First-principles data

TlCa2IO6 (R3)
functional: HSE06 hybrid DFT
remark: without LO-TO splitting
highest-frequency Γ mode without LO–TO splitting: 716 cm^-1

wurtzite beryllium selenide (P63mc), +4.5% shear strain between [1-100] and [11-20]
functional: PBEsol+D3
calculated minimum direct energy gap: 3.846 eV
expt.: unstrained BeSe (zincblende, F-43m): smallest direct gap = 5.5 eV (direct gap at zone centre)

Nb5TaN10 (Cm)
functional: r2SCAN meta-GGA
ρ_calc: 6.353 g/cm^3
mean nearest-neighbor separation: 1.988 Å
lattice parameter along the a axis: 10.30 Å
lattice parameter b: 3.865 Å
lattice constant c: 10.32 Å
cell angle beta (conventional cell): 90.05 deg

AlGa2TlAs4 (I-42m)
functional: revM06
calculated minimum direct energy gap: 2.401 eV

AlPtMo3Nb3 (Pmm2)
functional: PET-OMat-S (machine-learned potential)
remark: without LO-TO splitting
highest-frequency Γ mode without LO–TO splitting: 321 cm^-1

Bi2AuGa (R3m), at 3 GPa
functional: r2SCAN meta-GGA
(V − V0)/V0: -5.812 %

Sn3Ir3Ru3In2Mg (Imm2)
functional: rMS-RPBEl
remark: doubtful: it includes the strain energy of another functional's geometry
mixing energy relative to MgRuIrSn and InRuIrSn in the F-43m structure: -25.96 meV per atom

YCuOS (R-3m)
functional: DFT (PBEsol)
directionally averaged hole effective mass (harmonic mean): 0.740 m0
Voigt–Reuss–Hill shear modulus: 56.31 GPa
isotropic Young's modulus in the Voigt–Reuss–Hill (VRH) scheme: 146.9 GPa
c11: 205.8 GPa
c12: 99.07 GPa

Y2NiGeO6 (R-3)
functional: MS1
magnetization M: 0.20 μB per atom

Sn2Pb3Se2Te3 (R3m), -0.8% uniaxial strain along [1-100]
functional: MACE-MPA-0 (machine-learned potential)
remark: without LO-TO splitting
highest-frequency Γ mode without LO–TO splitting: 152 cm^-1

1T-platinum disulphide, +1.5% biaxial strain in the (10-10) plane
functional: r2SCAN+D3(BJ)
calculated minimum direct energy gap: 1.000 eV

Ga4AlSb4As (I-4m2)
functional: MS0
ΔHf: -0.18 eV/atom

CdCN2 (cadmium carbodiimide) (R-3m), +0.5% biaxial strain in the (0001) plane
functional: DFT (PBEsol)
lowest zone-center optical phonon frequency (negative if imaginary): 186.6 cm^-1
mean clamped-ion dielectric constant: 4.610
isotropically averaged refractive index n(λ → ∞): 2.147
birefringence Δn (ne − no): 0.734

CuAu (Pm-3m)
functional: DFT-LDA
volume per atom: 13.9 Å3/atom
expt.: CuAu (P4/mmm): volume = 14.39 Å³/atom (diffraction)

Zr3C2 (R-3c)
functional: HSE06 hybrid DFT
volume per atom: 15.3 Å3/atom

wolframite-type magnesium molybdate, at 2 GPa
functional: DFT (PBEsol)
total (electronic + ionic) dielectric constant: 14.8
expt.: MgMoO4 (C2/m) at ambient pressure: static permittivity = 7.07 (ceramic, at microwave frequency)

L10 IrTa, +0.5% uniaxial strain along [100]
functional: DFT (PBEsol)
volume per atom: 15.7 Å3/atom
expt.: unstrained IrTa (Pmma): volume = 15.47 Å³/atom (diffraction)

Tl2Fr2I3Br (Pm), -2% uniaxial strain along [001]
functional: r2SCAN meta-GGA
calculated minimum direct energy gap: 3.313 eV

RhMo2S2Se4 (P3m1)
functional: r2SCAN+rVV10
density of states within about 0.2 eV of the Fermi energy: 0.261 states/eV per atom

MnFe2Ni3 (P2/m)
functional: DFT (PBEsol)
density of states within about 0.2 eV of the Fermi energy: 1.007 states/eV per atom
spin polarisation near the Fermi level: 23.72 %
Voigt–Reuss–Hill shear modulus: 101.7 GPa
isotropic Young's modulus in the Voigt–Reuss–Hill (VRH) scheme: 255.7 GPa
maximum local spin moment: 2.485 μB
Poisson's ratio (Voigt–Reuss–Hill average): 0.257

NiRuMo2 (Cmmm)
functional: OFR2
volume per atom: 13.7 Å3/atom

Cu2NiNb (P4mm)
functional: HISS
volume per atom: 13.0 Å3/atom

AlNiMoNb (F-43m)
functional: PET-OMat-S (machine-learned potential)
remark: without LO-TO splitting
highest-frequency Γ mode without LO–TO splitting: 287 cm^-1

perovskite lanthanum indium oxide, -2.25% uniaxial strain along [100]
functional: r2SCAN meta-GGA
lattice parameter along the a axis: 5.816 Å
lattice parameter b: 8.316 Å
lattice constant c: 5.782 Å
ρ_calc: 7.166 g/cm^3
mean nearest-neighbor separation: 2.205 Å
shortest center-to-vertex distance in the O coordination polyhedron: 2.151 Å
expt.: LaInO3 (Pnma): a = 5.933, b = 8.22, c = 5.712 Å (powder XRD, on the paper's own axes)

HfCdN2 (P3m1)
functional: r2SCAN meta-GGA
ΔHf: -0.97 eV/atom

Zn2Cd2S3Te (R3m), -1% biaxial strain in the (0001) plane
functional: HISS+SOC
calculated bandgap energy: 0.44 eV

Mn2C (I4/mcm)
functional: r2SCAN meta-GGA
remark: without LO-TO splitting
highest-frequency Γ mode without LO–TO splitting: 407 cm^-1

BaRuF6 (R-3m)
functional: r2SCAN meta-GGA
remark: without LO-TO splitting
highest-frequency Γ mode without LO–TO splitting: 614 cm^-1

Sc2PN (P4/mmm), at 3 GPa
functional: MS-PBEl
density of states within about 0.2 eV of the Fermi energy: 0.063 states/eV per atom

HfSnSi2O8 (C2/m)
functional: AM05
calculated minimum direct energy gap: 2.904 eV

PbSnS2 (P-3m1)
functional: DFT-LDA
volume per atom: 24.3 Å3/atom

Pd4Mo (R-3m), +0.75% biaxial strain in the (0001) plane
functional: SevenNet-0 (machine-learned potential)
remark: without LO-TO splitting
highest-frequency Γ mode without LO–TO splitting: 243 cm^-1